[GAM] GaAl6Sb3As4 (R3m, rhombohedral): volume per atom = 27.0 Å³ per atom
[hybrid DFT (HSE06)] CSi2 (C2/m, monoclinic): computed band gap Eg = 0.00 eV
[r²SCAN+rVV10] PtHfSe2Te2 (C2/m, monoclinic): volume per atom = 25.4 Å³ per atom
[hybrid DFT (HSE06)] KAuO2 (C2/m) (remark: doubtful: two programs disagree under PBEsol): RI at 193 nm = 1.918
[hybrid DFT (HSE06)] Ti4Si2CN (P-3m1, trigonal): electronic DOS in a window of about ±0.2 eV centered on the Fermi energy = 0.284 states/eV per atom, arithmetic mean of the Voigt and Reuss shear moduli = 135.3 GPa, Hill Young's modulus EH = 329.2 GPa, stiffness matrix element C11 = 337.2 GPa, stiffness matrix element C12 = 102.8 GPa, stiffness matrix element C13 = 119.1 GPa
[DFT (LDA)] ScSbSe3 (P2_1/m, monoclinic) (remark: doubtful: it relaxed to a cell whose proportions differ from the given one's by over 8%): computed band gap Eg = 0.44 eV
[hybrid DFT (HSE06)] Ir7W (Fm-3m, cubic): νH = 0.223, polycrystalline longitudinal sound velocity = 5.802 km s⁻¹, polycrystalline transverse sound velocity = 3.465 km s⁻¹, elastic-constant Debye temperature TD = 472.2 K
[hybrid DFT (HSE06)] Nb3Ir (Pm-3n), +1% biaxial strain in the (001) plane: lowest zone-centre optic mode frequency (negative when imaginary) = 118.5 cm-1
[DFT (r2SCAN)] TaLi3Se3S (Cm, monoclinic) (remark: without LO-TO splitting): highest-frequency Γ mode without LO–TO splitting = 408 cm-1
[Hartree-Fock] AgCs2Sb (Cmcm, orthorhombic): arithmetic mean of the Voigt and Reuss shear moduli = 4.53 GPa, Hill Young's modulus EH = 11.96 GPa, maximum zone-centre vibrational frequency of the computational cell = 156.9 cm-1, νH = 0.321, polycrystalline longitudinal sound velocity = 2.066 km s⁻¹, polycrystalline transverse sound velocity = 1.061 km s⁻¹
[DFT (LDA)] BeSrSbH (P3m1, trigonal), -1.5% strain applied along the [0001] axis: lowest zone-centre optic mode frequency (negative when imaginary) = 134.4 cm-1
[DFT (LDA)] GeSn3 (I-42d) (remark: without LO-TO splitting): highest-frequency Γ mode without LO–TO splitting = 229 cm-1
[HSE06+BSE] SrOBr (C2/m): Eb (lowest direct exciton) = 2.986 eV
[hybrid DFT (HSE06)] ordered Hf1.5Ti0.5Rh (P4mm, tetragonal): computed band gap Eg = 0.00 eV
[HSE12s+SOC] NiZrSi (P-62m, hexagonal): computed band gap Eg = 0.00 eV
[DFT (r2SCAN)] Sc2S3 (discandium trisulfide) (R-3, rhombohedral): volume per atom = 21.7 Å³ per atom
[HSE12] ZnPd2Pt2 (Immm, orthorhombic): computed band gap Eg = 0.00 eV
[DFT-PBEsol] SnCuRhHf (F-43m, cubic): stiffness matrix element C44 = 72.29 GPa, νH = 0.426
[SevenNet-0 (machine-learned potential)] Cu3SbTe3S (R3m): polycrystalline transverse sound velocity = 0.895 km s⁻¹, elastic-constant Debye temperature TD = 102.0 K
[DFT (LDA)] elpasolite cesium sodium iron chloride, [001]–[110] shear strain: +2.25%: computed band gap Eg = 0.53 eV; vs measured: Cs2NaFeCl6 (Fm-3m): optical gap 2.1 eV (roughly, at room temperature, by optical absorption and photoluminescence, on a single crystal)
[PET-MAD-S 1.6 (machine-learned potential)] In6AlSb7 (I-4m2): lowest zone-centre optic mode frequency (negative when imaginary) = 30.20 cm-1, average κL at 300 K = 10.15 W/mK, lattice thermal conductivity perpendicular to the c axis at 300 K = 11.63 W/mK, mean phonon thermal conductivity κph at 300 K, excluding phonon-isotope scattering = 10.20 W/mK
[DFT-PBEsol] InAuAgY3 (I4/mmm, tetragonal): polycrystalline longitudinal sound velocity = 3.882 km s⁻¹, polycrystalline transverse sound velocity = 2.014 km s⁻¹, elastic-constant Debye temperature TD = 233.9 K
[DD-RSH-CAM] ordered Mg0.5Cd0.5Se (P-4m2, tetragonal): computed band gap Eg = 2.90 eV
[DFT-PBEsol] BaCaAuP (F-43m): volume per atom = 25.8 Å³ per atom